Simulation summary

At the BEEF-vdW level, tetragonal AgCuZnGeTe4 (space group I-4) (remark: doubtful: it includes the strain energy of another functional's geometry) shows an energy of formation of -0.15 eV per atom. According to GGA-PBEsol, rhombohedral NiGaSn2O6 (space group R3) has a density of states within about 0.2 eV of the Fermi level of 0.335 states/eV per atom, a spin polarisation near the Fermi level of -81.31 % and a largest spin moment on one atom of 1.294 μB. According to MS-PBEl, orthorhombic SnPb2TeO4Br2 (space group Amm2) (-2.4% biaxial strain in the (100) plane) has a computed band gap of 1.47 eV. At the HISS level, monoclinic CsCrAs2S7 (space group C2) (on the lattice of CsCrP2S7) shows a largest spin moment on one atom of 2.950 μB. At the r2SCAN+D3(BJ) level, C12H12N2Te2 (space group P-1) (-1.2% uniaxial strain along [001]) shows a mean electron mass of 1.35 electron masses. According to r2SCAN+rVV10, orthorhombic ordered Cs0.5Na0.5TaO3 (space group Amm2) has a volume of 13.1 Å³ per atom. At the r2SCAN+D3(BJ) level, rhombohedral AsSbSeTe2 (space group R3m) (remark: doubtful: the gap is so narrow that the bands may be crossed or inverted) shows a computed band gap of 0.14 eV. According to PBEsol+DMFT, cubic MoMnIrGe (space group F-43m) (-1% uniaxial strain along [001]) has a largest lasting moment of a d shell in the paramagnet of 2.727 μB and a largest instantaneous moment of a d shell of 3.057 μB. At the GW (G₀W₀@r2SCAN) level, orthorhombic ordered GeSe0.25Te0.75 (space group Pmc2_1) (+3% biaxial strain in the (001) plane) shows a computed smallest direct gap of 0.785 eV. At the r²SCAN level, rhombohedral SrSiF6 (strontium silicofluoride) (space group R-3) shows a mean electron mass of 0.54 electron masses. At the GGA-PBEsol level, cubic potassium metatantalate (started as Pm-3m) shows a shear modulus (Hill average) of 129.0 GPa, a Young's modulus (Hill average) of 319.6 GPa, an elastic constant C11 of 455.7 GPa, an elastic constant C12 of 78.12 GPa and an elastic constant C44 of 99.50 GPa. Measurements on it find a shear modulus of 124 GPa, a Young's modulus of 316 GPa, a C11 of 431 GPa (cubic, single crystal, 298 K), a C12 of 102.7 GPa (cubic perovskite, single crystal, Brillouin scattering) and a C44 of 107.1 GPa. At the GGA-PBEsol level, La3Ru2Sn3 (space group C2/m) shows an energy of formation of -0.63 eV per atom.